Within PBE0, a neutral Ce vacancy in CeO2 (I41/amd) (30-atom cell) (remark: doubtful) is found to have a net spin moment of the cell of 4 μB. Neutral Al on the Cl site in a sheet of AlCl3 (Al-rich limit, 32-atom supercell) was studied in r2SCAN, where its formation energy equals 3.52 eV. The (001) surface of MoAl12 (Im-3) (7.5 Å film) was studied in MACE-MPA-0 (machine-learned potential), where its surface energy equals 1.23 J/m². Within r2SCAN, a (001)-oriented Cd surface (#139) (d_slab = 7.2 Å) is found to have a theoretical band gap of 0.00 eV. When bulk Cd (phase not stated) is measured, the band gap is 0 eV (metallic, no gap). ordered InSe0.5S0.5 (#8) was studied in MACE-MPA-0+D3(BJ) (machine-learned potential), where its volume equals 28.6 Å³ per atom. Within PBEsol, Pt3Ag2 (#12) is found to have a density of states within about 0.2 eV of the Fermi level of 0.843 states/eV per atom, a shear modulus (Hill average) of 59.91 GPa, a Young's modulus (Hill average) of 163.8 GPa, a Poisson's ratio (Hill average) of 0.367, a longitudinal speed of sound in a polycrystal of 4.087 km/s and a transverse speed of sound in a polycrystal of 1.871 km/s. Within PBE, KAg3Se2 (#12) is found to have a lattice constant a of 16.70 Å, a lattice constant b of 4.422 Å, a lattice constant c of 8.949 Å, a density of 5.788 g/cm³, a mean distance to the nearest neighbour of 2.770 Å and a β of the conventional cell of 115.3 °. As measured, it has a = 16.61, b = 4.384, c = 8.759 Å (crystal structure determination, on the paper's own axes). Within r2SCAN+rVV10, a 2D sheet of MgIn2Se4 (#166) (2-layer stack) is found to have an ionization energy of 5.62 eV.